Within r2SCAN, a neutral fluorine-site vacancy in rhombohedral SnSrF$_{6}$ (R$\bar{3}$) (32-atom supercell) (remark: doubtful: differences from other cells or methods may come from unequal k-meshes, smearings or other settings) is found to have a largest spin moment on one atom of 0.156 μB.
Within rVV10, a sheet of ScI3 (R-3) (4 layers) is found to have a computed smallest direct gap of 2.115 eV.
Within PBEsol, a (11$\bar{2}$0) slab of rhombohedral ordered Mg$_{0.4}$Cd$_{0.6}$Te (R3m) (slab thickness = 9.2 Å) is found to have a surface energy of 0.30 J/m2.
The (001) surface of Ag3Al (C2/c) (4.7 Å film) was studied in HSE06, where its computed band gap equals 0.00 eV.
Within r2SCAN, a (1 0 0) slab of orthorhombic Ag$_{3}$Au$_{3}$Mg$_{2}$ (Immm) (slab thickness = 9.6 Å) is found to have a surface energy of 0.85 J/m2.
Within EAM (force field), monoclinic Cu$_{10}$Ag$_{4}$PtNi (Pm) is found to have a transverse speed of sound in a polycrystal of 1.756 km/s and an elastic Debye temperature of 247.8 K.
Within r2SCAN, trigonal Ni$_{3}$Pd$_{4}$Co (P3m1) is found to have a lowest optical phonon at the zone centre (negative if imaginary) of 38.57 cm⁻¹.
Within HSE03, a (1 0 0) slab of orthorhombic Al$_{2}$GaAuLa (Imm2) (slab thickness = 6.5 Å) is found to have a work function of 3.91 eV.
In substituting for Bi in Pt2BiTe3 (P-3m1) (1 in 6) was studied in HSE06, where its density of states within about 0.4 eV of the Fermi level equals 0.314 states/eV per atom.
Cobalt replacing platinum in hexagonal In$_{2}$Pt$_{3}$ (P6$_{3}$/mmc) (site fraction 1/24) was studied in r2SCAN, where its lattice constant a equals 5.607 Å, its lattice constant c equals 13.82 Å, its mean distance from the doped site to its 11 nearest neighbours equals 2.811 Å and its change in volume per atom equals -0.355 %.
Within PBEsol, antimony replacing iron in cubic Al$_{3}$Fe$_{2}$Si (Fd$\bar{3}$m) (site fraction 1/8) (remark: doubtful: the average over energy may be far from the value at the Fermi level itself, and can even change the other way) is found to have a density of states within about 0.4 eV of the Fermi level of 0.482 states/eV per atom.
A (0 0 1) slab of B-Ta$_{2}$O$_{5}$ (slab thickness = 8.1 Å) was studied in r2SCAN, where its ionization energy equals 8.67 eV.
The (10-11) surface of hcp Ag (P63/mmc) (8.8 Å film) was studied in BEEF-vdW (remark: doubtful: it includes the strain energy of another functional's geometry), where its surface energy equals 0.77 J/m2. Measurements on Ag (Fm-3m) find a mean surface energy of 1.14 J/m².
Si substituting for N (next to 3 Mg and 2 Ta) in Mg2TaN3 (C2/c) (1 in 24) was studied in HLE16 (remark: doubtful), where its computed widest gap near the Fermi level equals 0.514 eV.
Within MACE-MPA-0 (machine-learned potential), a neutral nickel-on-copper antisite (next to 8 Al, 5 Cu and 1 Ni) in tetragonal Al$_{6}$Cu$_{3}$Ni$_{2}$Pt (P4mm) (48 atoms per supercell, pure elements as reference) is found to have a defect formation energy of -1.12 eV.
Within LDA, the (110) surface of MgZn2O3 (C2221) (8.6 Å film) is found to have a computed band gap of 1.31 eV. Experimentally, MgZn2O3 (alloy, P63mc) has a band gap of 3.99 eV (film, optical transmission).